Computed values

Q: What does HSE06 give for zinc-blende ZnS?
A: The calculated band gap is 3.38 eV.
In experiments on it, the band gap is 3.6 eV (β, 0 K).

Task: estimate the r2SCAN+rVV10 result for Cu2 Hf1 Zn1 (space group Fm-3m).
Answer: rigidity modulus 53 GPa and elastic modulus (E) 143 GPa

Task: estimate the r2SCAN+rVV10 result for Au2 Hf1 Zn1(331) surface (space group Fm-3m).
Answer: surface energy per unit area 1.71 J/m2

Task: estimate the r²SCAN result for Au1 Ge1 Sc1 (space group P63mc).
Answer: magnetization M 0.00 Bohr magnetons per atom

Q: What does r²SCAN give for Ca2 Ir2 Zn1 (space group Immm) (no spin)?
A: The ΔE_f is -0.49 eV atom⁻¹.

Task: estimate the r²SCAN result for Ba1 O6 Ta2 (space group P-31m).
Answer: calculated band gap 4.86 eV
In experiments on Ba1 O6 Ta2 (orthorhombic), the band gap is 4.1 eV.

Task: estimate the r2SCAN+rVV10 result for Ga1 O1 Sc3 (space group Pm-3m).
Answer: ΔE_f -1.67 eV atom⁻¹

Q: What does r²SCAN give for As26 Ga27 Si1 (space group F-43m)?
A: The rigidity modulus is 42 GPa and the elastic modulus (E) is 106 GPa.

Q: What does r2SCAN+rVV10 give for Heusler Cu2HfAl?
A: The rigidity modulus is 61 GPa and the elastic modulus (E) is 161 GPa.

Q: What does r2SCAN+rVV10 give for Al1 Zn3 (space group I4/mmm)?
A: The crystal density is 6.31 g/cm³, the energy above the lowest-energy combination of other phases is 45 meV/atom, the atomization energy per atom is 2.15 eV atom⁻¹ and the density of states at the Fermi level is 0.29 per eV per atom.

Task: estimate the r2SCAN+rVV10 result for AlB2-type ZrB2(10-11) surface (space group P6/mmm).
Answer: work function 4.17 eV
When ZrB2 (P6/mmm) is measured, the work function is 3.6 eV (thermionic emission).

Task: estimate the r2SCAN+rVV10 result for B3 Os2(10-10) surface (space group P63/mmc).
Answer: work function 5.24 eV

Q: What does PBEsol give for Al1 Ba1 Ge1 H1 (space group P3m1)?
A: The crystal density is 4.78 g/cm³.

Task: estimate the r²SCAN result for Ac1 Ga2 Mg2(100) surface (space group P4/mmm).
Answer: surface energy per unit area 1.11 J/m2

Q: What does r²SCAN give for Cu26 Ta1 (space group Fm-3m)?
A: The ΔE_f is 0.06 eV atom⁻¹.

Q: What does r²SCAN give for In2 Li1 Pt1(110) surface (space group Fm-3m)?
A: The work function is 3.83 eV.

Task: estimate the r2SCAN+rVV10 result for Al1 O1 Sc3 (space group Pm-3m).
Answer: magnetization M 0.00 Bohr magnetons per atom

Task: estimate the r2SCAN+rVV10 result for Heusler Cu2ZrAl (space group Fm-3m).
Answer: crystal density 6.88 g/cm³, energy above the lowest-energy combination of other phases 7 meV/atom, atomization energy per atom 4.89 eV atom⁻¹ and density of states at the Fermi level 0.30 per eV per atom

Task: estimate the r2SCAN+rVV10 result for AlB2-type TaB2 (space group P6/mmm).
Answer: crystal density 12.34 g/cm³, energy above the lowest-energy combination of other phases 60 meV/atom, atomization energy per atom 7.63 eV atom⁻¹ and density of states at the Fermi level 0.31 per eV per atom
In the lab, TaB2 (P6/mmm) shows a density of 12.38 g/cm³ and a cohesive energy of 7.37 eV per atom (hexagonal, atomization energy from thermochemical data at 298 K).

Task: estimate the r²SCAN result for M'-YTaO4.
Answer: calculated band gap 4.57 eV
Experiment gives it an optical gap of 5.1 eV (at an unstated temperature, from absorption and luminescence, on a powder).

Task: estimate the r²SCAN result for behierite (TaBO4).
Answer: ΔE_f -2.93 eV atom⁻¹

Q: What does r2SCAN with independent particles and HSE06's gap, at 589 nm give for β-Li3PO4 (space group Pmn21) (gap: HSE06, wavelength: 589, thickness: 500)?
A: The refractive index at 589 nm (for photon energies below the direct gap) is 1.57 and the birefringence at 589 nm (if below the direct band gap) is 0.003.

Task: estimate the r2SCAN+rVV10 result for Ir2 Si2 Sr1(001) surface (space group I4/mmm).
Answer: work function 1.75 eV

Task: estimate the r²SCAN result for Si.
Answer: magnetization M 0.00 Bohr magnetons per atom